First-principles data

MACE-MPA-0 (machine-learned potential) run on Sc5As4Se in C2/m, Bi substituting for As (site 2 of 2), 1 in 12 finished: substitutional energy = 1.99 eV
PBEsol run on cubic Mg₂AuAg in Fm-3m, #225 finished: DOS near EF (about ±0.2 eV) = 0.269 states/eV per atom, mean Fermi velocity ⟨vF⟩ = 12.78 10⁵ m/s
SevenNet-0 (machine-learned potential) run on W2Mo2GeSi7 in P4mm, neutral Ge-on-Mo antisite (next to 10 Si), 48-atom cell, from the pure elements finished: E_f = 2.50 eV
r²SCAN run on PdTe2 in Pnma, Se substituting for Te (site 2 of 2), 1 in 16 finished: substitutional energy = 0.18 eV
r²SCAN run on Pd4Ag in R-3m, (10-11) surface, 7.1 Å film finished: electron work function = 4.84 eV
HSE06 run on tetragonal Mg₄GaSn(101) slab in P4/mmm, #123, film thickness 7.6 Å finished: calculated E_gap = 0.00 eV
HSE06 run on tetragonal AgBSe₂(110) slab in I-42d, #122, film thickness 8.0 Å finished: ionisation energy = 5.95 eV
r²SCAN run on rhombohedral Ti₂V₃Ir in R-3m, #166 finished: DOS near EF (about ±0.4 eV) = 0.647 states/eV per atom, Hill-averaged shear modulus GH = 84.25 GPa, E_Hill = 221.4 GPa, second-order elastic constant C11 = 283.7 GPa, second-order elastic constant C12 = 131.1 GPa, second-order elastic constant C13 = 155.6 GPa
PBEsol run on Y8FeSb3TeSe3 in C2/m finished: ΔEf = -1.21 eV atom⁻¹
PBEsol0 run on tetragonal RbKH₂I₄ in I422, #97 finished: Hill-averaged shear modulus GH = 5.38 GPa, E_Hill = 13.78 GPa, ν (Hill average) = 0.281, aggregate compressional wave velocity VP = 2.170 km/s, S-wave velocity of the polycrystalline material = 1.198 km/s, θD^el = 121.4 K
SevenNet-l3i5 (machine-learned potential) run on trigonal MgLaNi₂As₂(10-10) slab in P-3m1, #164, film thickness 10.7 Å finished: γ_surf = 0.99 J/m²
r²SCAN run on cubic FeCo₇ in Fm-3m, #225, aluminum at the iron position, 1 out of 4 finished: substitutional energy = -0.44 eV
r²SCAN run on orthorhombic HfSnO₄ in Cmmm, #65, neutral interstitial oxygen, 48-atom simulation cell finished: largest displacement of a host atom = 0.723 Å
HSE06 run on monoclinic Rh₂CoSe₆(110) slab in C2/m, #12, film thickness 3.6 Å (remark: doubtful: it includes the strain energy of another functional's geometry) finished: γ_surf = 0.76 J/m²
BLYP run on Sr2Pd6Sn in C2/m finished: ΔEf = -0.68 eV atom⁻¹
PBEsol run on monoclinic Al₄GaP₃As₂(010) slab in Cm, #8, film thickness 5.9 Å finished: ionisation energy = 5.45 eV
HSE06 run on trigonal NbTi₂SiC₄ in P3m1, #156, nitrogen at the carbon position (next to 3 Si and 1 Ti), 1 out of 16 finished: DOS near EF (about ±0.4 eV) = 0.316 states/eV per atom
HSEsol run on HgGaTeI in P3m1, sheet, 1 layer finished: calculated E_gap = 2.32 eV
r²SCAN run on rhombohedral Ba₈Ir₄Al₃Ga in R3m, #160 finished: DOS near EF (about ±0.4 eV) = 0.895 states/eV per atom, mixing energy relative to Ba₂IrAl and Ba₂IrGa in the R3m structure = -0.535 meV per atom
PET-OMat-S (machine-learned potential) run on triclinic W₄Mo₄CoNi in P1, #1 finished: maximum zone-centre vibrational frequency of the computational cell = 234.8 cm⁻¹, mixing energy relative to W₂Mo₂Co and W₂Mo₂Ni in the Cm structure = 0.198 meV per atom
r²SCAN run on monoclinic Hf₂S₃Te in C2/m, #12, sheet, 4-layer slab finished: ionisation energy = 5.15 eV
r²SCAN run on hexagonal Sr₃Ca₃As₄P₂ in P-62m, #189, tin at the phosphorus position, 1 out of 6 (remark: doubtful) finished: total spin moment ms of the cell = 0.500 Bohr magnetons, highest spin moment of any atom = 0.089 Bohr magnetons
optPBE-vdW run on Ru₂AuAl₃, (110) film, thickness: approx. 11 Å, indexing: ordered cell, substitution: Mg for outermost Al finished: calculated E_gap = 0.00 eV
PBEsol run on rhombohedral Ba₄SrCa₂ in R-3m, #166, tantalum at the calcium position, x_Ta = 12.5% finished: DOS near EF (about ±0.4 eV) = 1.446 states/eV per atom
r²SCAN run on tetragonal PbSe₂ in I4/mcm, #140 finished: unit-cell parameter a = 6.476 Å, c-axis length = 7.808 Å; vs experiment: a = 6.427, c = 7.703 Å (powder X-ray diffraction)
HSE06 run on rock-salt ScN in Fm-3m, #225, rhenium at the scandium position, x_Re = 3.7% (remark: doubtful: the cells may be in different spin or electronic states, so their differences needn't come from the stated change) finished: DOS near EF (about ±0.4 eV) = 0.109 states/eV per atom
r²SCAN run on monoclinic La₃NOS₂(110) slab in C2/m, #12, film thickness 7.8 Å finished: γ_surf = 1.09 J/m²
BLYP run on Hf2RuRh in P4/mmm, (110) surface, 4.5 Å film finished: DOS near EF (about ±0.2 eV) = 0.688 states/eV per atom
TM run on orthorhombic BaPtGaPbGe in Aem2, #39 finished: DOS near EF (about ±0.4 eV) = 0.397 states/eV per atom
PET-OMat-S (machine-learned potential) run on tetragonal V₄W₃Mn in P4/mmm, #123 finished: min. optical phonon freq. at Γ (imag. as negative) = 59.00 cm⁻¹
HSE03+SOC run on ZrTaSi, (001) film, about 7 Å thick (on the ordered crystal's own axes) finished: electron work function = 3.09 eV
BEEF-vdW run on BaAgCuS2 in Cmme (remark: doubtful) finished: electron band mass = 0.82 mₑ